Sb3InSe2S2Te2 (#8), lattice fixed to that of Sb3GaSe2S2Te2 by rVV10 (remark: without LO-TO splitting) => ω_max(Γ) 238 cm⁻¹
SrLaAgSeTe2 (#63) by DFT-PBEsol (remark: without LO-TO splitting) => ω_max(Γ) 155 cm⁻¹
NbSi4C5 (#82) by GFN1-xTB (tight binding) (remark: without LO-TO splitting) => ω_max(Γ) 717 cm⁻¹
AgBeAs (P63/mmc) by BEEF-vdW (remark: without LO-TO splitting) => ω_max(Γ) 575 cm⁻¹
V3Co2Ir (#12) by DFT (r2SCAN) (remark: without LO-TO splitting) => ω_max(Γ) 280 cm⁻¹
RbVI6 (#12) by PET-OMat-S (machine-learned potential) (remark: without LO-TO splitting) => ω_max(Γ) 137 cm⁻¹
SrClI (#156) by DFT (LDA) (remark: without LO-TO splitting) => ω_max(Γ) 197 cm⁻¹
trilithium tantalate (Li3TaO4) (#121), lattice fixed to that of Li3VO4 by AM05 (remark: without LO-TO splitting) => ω_max(Γ) 843 cm⁻¹
Nb2Co (#140), biaxially strained by +3% in the (110) plane by hybrid DFT (HSE06) (remark: without LO-TO splitting) => ω_max(Γ) 285 cm⁻¹
ScAgSe2 (#113) by PET-OMAD-S (machine-learned potential) (remark: without LO-TO splitting) => ω_max(Γ) 225 cm⁻¹
Mg2GeO4 (Imma), at 12 GPa by DFT-PBEsol (remark: without LO-TO splitting) => ω_max(Γ) 831 cm⁻¹; vs observed: Mg2GeO4 (Fd-3m) at ambient pressure: highest zone-centre phonon 777 cm⁻¹ (powder, Raman)
ordered Cd2Sn0.5Si0.5O4 (#82), lattice fixed to that of Zn4SnSiO8 by DFT (r2SCAN) (remark: without LO-TO splitting) => ω_max(Γ) 906 cm⁻¹